K2Sc6Se6S3 (P6_3/mcm)
functional: r2SCAN meta-GGA
calculated energy band gap: 0.00 eV

Al2CrSe4 (aluminum chromium selenide) (C2/m)
functional: r2SCAN+rVV10
atomic volume: 23.4 Å^3/atom

Cs2Na10Pt13Cu10 intermetallic (C2/m)
functional: r2SCAN meta-GGA
volumetric mass density: 9.08 g/cm³
energy above the convex hull of competing phases: 40 meV atom⁻¹
E_coh: 3.80 eV atom⁻¹
DOS(EF): 0.23 per eV per atom

Pb4PtIr3O14 (lead platinum iridium oxide) (C2/m), (011) facet
functional: r2SCAN meta-GGA
surface energy σ: 1.09 J m-2

Cd5Al4S11 (cadmium aluminum sulfide) (C2)
functional: r2SCAN+rVV10
net magnetic moment μ: 0.00 Bohr magnetons per atom

Ba2CaIn2O6 (barium calcium indium oxide) (I4/mmm)
functional: HSE06 hybrid DFT
atomic volume: 15.9 Å^3/atom

Ga4SbAs2P (Pmn2_1)
functional: r2SCAN+rVV10
atomic volume: 23.2 Å^3/atom

Ti2MnCu2Cd2 intermetallic (I4/mmm), (001) facet
functional: r2SCAN meta-GGA
surface energy σ: 0.84 J m-2

stannite Cu2HgGeS4 (I-42m)
functional: r2SCAN meta-GGA
enthalpy of formation: -0.38 eV atom⁻¹

arsenic trioxide (Pnn2)
functional: HSE06 hybrid DFT
calculated smallest direct gap: 5.34 eV
calculated electronic band gap Eg with SOC included: 5.24 eV
experimental value: As2O3 (monoclinic, P21/c): band gap 4.0 eV; As2O3 (phase not stated): band gap 4.0 eV (approximate value)

hausmannite (manganese(II,III) oxide), (001) facet, on: cation
functional: r2SCAN+U
ΔE_ads(CO) at a metal/metalloid cation site: -0.22 eV
ΔE_ads(H2O) at a metal/metalloid cation site: -0.53 eV
ΔΔE_ads(CO − H2O) at a metal/metalloid ion site: 0.31 eV

(01-12)-oriented silver indium sulfide surface (R-3m), slab: large
functional: r2SCAN meta-GGA
E_ads(H) from r2SCAN: 1.01 eV
energy of adsorption of OOH (r²SCAN meta-GGA): 4.36 eV
atomic hydrogen adsorption energy minus OOH adsorption energy from the r²SCAN meta-GGA: -3.35 eV

HgRh2S4 (mercury rhodium sulfide) (P2/m)
functional: G0W0 with spin-orbit coupling
calculated energy band gap: 0.73 eV

VW6MnZn8Al16 (Pm)
functional: r2SCAN+rVV10
largest local moment: 2.82 μB
magnetic polarization J: 0.00 T
absolute spin polarisation at the Fermi level: 0.00 %
energy change from FM to the most stable non-FM ordering: -47 meV per magnetic atom

indium fluoride (Pnma)
functional: r2SCAN+rVV10
enthalpy of formation: -2.77 eV atom⁻¹
experimental value: InF3 (R-3c): formation enthalpy -1189.9 kJ/mol, or -3.0831 eV/atom (298 K)

Y4ON3 (Pm-3m)
functional: r2SCAN meta-GGA
incompressibility: 170 GPa

SrLaSc3RuSn2 (Pnma)
functional: r2SCAN meta-GGA
incompressibility: 55 GPa

SrPtO3 (strontium platinum oxide) (Pnma)
functional: r2SCAN meta-GGA
calculated energy band gap: 2.27 eV

Ag2CuPO4 (P1)
functional: r2SCAN meta-GGA
atomic volume: 12.7 Å^3/atom

KGd3O2NBr3 (Fmmm)
functional: PBEsol, at the ground state's structure
predicted Ce³⁺ 5d level position below the host CBM: -0.21 eV

CuAuTlP2 (Cmcm)
functional: r2SCAN meta-GGA
atomic volume: 20.1 Å^3/atom

KHf3TiN5 (R3m)
functional: r2SCAN meta-GGA
volumetric mass density: 9.21 g/cm³
energy above the convex hull of competing phases: 43 meV atom⁻¹
E_coh: 6.55 eV atom⁻¹
DOS(EF): 0.16 per eV per atom

rubidium perrhenate (Pnma)
functional: r2SCAN+rVV10
volumetric mass density: 5.33 g/cm³
energy above the convex hull of competing phases: 7 meV atom⁻¹
E_coh: 5.42 eV atom⁻¹
experimental value: RbReO4 (H0_4, I41/a): density 4.99 g/cm³

Sr5Cu12SnSi6Se24 (C2)
functional: r2SCANh
net magnetic moment μ: 0.00 Bohr magnetons per atom

NiTi11O24 (nickel titanium oxide) (Immm)
functional: r2SCANh
volumetric mass density: 4.40 g/cm³
energy above the convex hull of competing phases: 50 meV atom⁻¹

Zr6TaIn3C6Bi2 (P-3m1), face: (0 1 7)
functional: r2SCAN+rVV10, with faces that a learned potential relaxed and DFT didn't
nanoparticle formation energy ΔEf at a size of 5 nm, using slab models relaxed only with a machine-learned interatomic potential: -0.594 eV atom⁻¹

Heusler Co2ZrAl
functional: r2SCAN meta-GGA
largest local moment: 1.26 μB
magnetic polarization J: 0.00 T
absolute spin polarisation at the Fermi level: 0.00 %
energy change from FM to the most stable non-FM ordering: -52 meV per magnetic atom
experimental value: saturation moment per atom 0.1975 μB

Gd12Mg3Al10Si6O48 (R-3)
functional: r2SCAN meta-GGA
atomic volume: 11.3 Å^3/atom

TaVO5 (P4/n)
functional: r2SCAN+U+rVV10
volumetric mass density: 5.86 g/cm³
energy above the convex hull of competing phases: -12 meV atom⁻¹

KSiAsTe (Pca21)
functional: r2SCAN meta-GGA
net magnetic moment μ: 0.00 Bohr magnetons per atom

antimony trifluoride (Ama2)
functional: optB86b-vdW
enthalpy of formation: -2.40 eV atom⁻¹
experimental value: formation enthalpy -915.5 kJ/mol, or -2.372 eV/atom (orthorhombic, 298 K)

MgMo3C3 (magnesium molybdenum carbide) (Pm-3m)
functional: r2SCAN meta-GGA
atomic volume: 11.3 Å^3/atom